First-principles data

Compound; Symmetry; Method; Atomic volume [Å³ per atom]; observed
RbSc2F7; P4/mmm, tetragonal; r2SCAN meta-GGA; 17.3; -
Na2Se; Pnma; r2SCAN+rVV10; 23.5; Na2Se (Fm-3m): volume 26.31 Å³/atom (diffraction)
Ce3TiSb5; P63/mcm, hexagonal; r2SCAN meta-GGA; 27.1; volume 26.65 Å³/atom (295 K, diffraction)
SiOS; R-3, rhombohedral; r2SCAN meta-GGA; 21.4; -
Ce3Sn; Pm-3m, cubic; r2SCAN meta-GGA; 28.9; volume 29.90 Å³/atom (diffraction)
Li4CoTiO6; P2/m, monoclinic; r2SCAN+U; 8.4; -
Na3Fe5O8; P1; r2SCAN meta-GGA; 12.8; -
TlHgO2; C2, monoclinic; r2SCAN meta-GGA; 16.8; -
KAlSiO4; R-3m, rhombohedral; r2SCAN+rVV10; 14.6; KAlSiO4 (P63): volume 14.32 Å³/atom (diffraction)
manganese(II) fluoride; Fm-3m, cubic; r2SCAN+U; 11.6; MnF2 (P42/mnm): volume 13.11 Å³/atom (diffraction)
LuPtSn; P-62m, hexagonal; r2SCAN meta-GGA; 20.8; -
ZrRh4Al8; I4/mmm, tetragonal; DFT (PBE); 15.4; -
SrMn2Sb2; P-3m1, trigonal; r2SCAN+rVV10; 27.8; -
zinc cyanamide; R-3m, rhombohedral; r2SCAN+D4; 10.5; ZnCN2 (I-42d): volume 13.16 Å³/atom (293 K, diffraction)
ZnIrF6; R-3; r2SCAN meta-GGA; 12.4; -
Li3Ru4O9; C2/m, monoclinic; r2SCAN meta-GGA; 10.0; -
ordered Rb0.5Li0.5Br; I-42d, tetragonal; r2SCAN meta-GGA; 31.8; Rb0.5Li0.5Br (Cmcm): volume 31.56 Å³/atom (diffraction)
PtGeI6; R3, rhombohedral; rev-vdW-DF2; 35.3; -
Ba4Bi2O; I4mm, tetragonal; r2SCAN meta-GGA; 37.9; -
Li3AlSiO5; P21, monoclinic; r2SCAN+D4; 9.8; Li3AlSiO5 (Pna21): volume 9.91 Å³/atom (296 K, diffraction)
Sc(OH)F2; Pmc21, orthorhombic; r2SCAN meta-GGA; 12.6; -
thallium hexafluorogermanate; Fm-3m, cubic; r2SCAN+rVV10; 16.5; -
Li8SnB; R-3m; r2SCAN meta-GGA; 15.4; -
PdBeGa2; Cmcm; r2SCAN meta-GGA; 13.9; -
NaCu2NbS4; Ama2; r2SCAN+rVV10; 22.6; volume 23.76 Å³/atom (293 K, diffraction)
Sr2Si; P-62m; DFT (PBE); 33.6; Sr2Si (Pnma): volume 33.35 Å³/atom (diffraction)
Ba2SrSnN; Imma, orthorhombic; r2SCAN+rVV10; 31.6; -
Tl3PbF5; I4, tetragonal; r2SCAN+rVV10; 20.9; -
Cs2BeSiO4; Cm; r2SCAN+rVV10; 17.7; -
GaNb4Se8; F-43m, cubic; DFT (PBE); 22.5; volume 21.76 Å³/atom (diffraction)
Ti13Al3H4; Im-3m, cubic; r2SCAN meta-GGA; 13.6; -
Rb2TeI4Cl2; I4/mmm, tetragonal; r2SCAN meta-GGA; 40.5; -